When F_i in BeGaAlO4 (beryllium gallium aluminum oxide) [Pnma, orthorhombic] is calculated with the study of a defect (r2SCAN, against HSE06's band edges), the mid-gap defect formation energy in the most favourable chemical-potential limit is 4.32 eV and the E_f(F_i) at E_F = E_VBM + E_g/2 with μ_F at its elemental value is 1.41 eV.
We ran DFT (PBEsol) on Y17Zr20N40 [R3m] and found that its atomic volume is 13 Å³ per atom.
When Fe6AlSb3 (iron aluminum antimonide) [P63/m, hexagonal] is calculated with DFT (r2SCAN), the magnetic moment is 1.6 μB/atom.
When CaN3SiTi4 [P4/nmm, tetragonal] is calculated with DFT (r2SCAN), the ρ_calc is 4.10 g/cm^3, the ΔE vs. competing phases is 44 meV/atom, the cohesive energy (E_coh) is 5.92 eV/atom and the DOS(E_F) is 0.52 per eV per atom.
We ran hybrid DFT (HSE06) on BiMgO6Sb [P321, trigonal] and found that its calculated minimum direct band gap is 2.41 eV and its calculated band gap including spin-orbit coupling is 2.40 eV.
We ran r2SCAN+rVV10 on the (0001) surface of CdSn23O36 (cadmium tin oxide) [P1, triclinic] and found that its E_surf is 0.1 J m-2.
We ran DFT (r2SCAN) on CeSi [I41/amd] and found that its magnetic moment is 0.0 μB/atom. Measurements on CeSi (orthorhombic FeB-type, Pnma) find a saturation moment per atom of 0.875 μB (single crystal).
When Ag3O16S4 [P-1, triclinic] is calculated with DFT (r2SCAN), the atomic volume is 14 Å³ per atom.